First-principles data

- α-WCl6, 4 GPa: HSE06+D3 volume 22.1 Å3/atom; vs experiment: WCl6 (R-3) at ambient pressure: volume 25.50 Å³/atom (diffraction)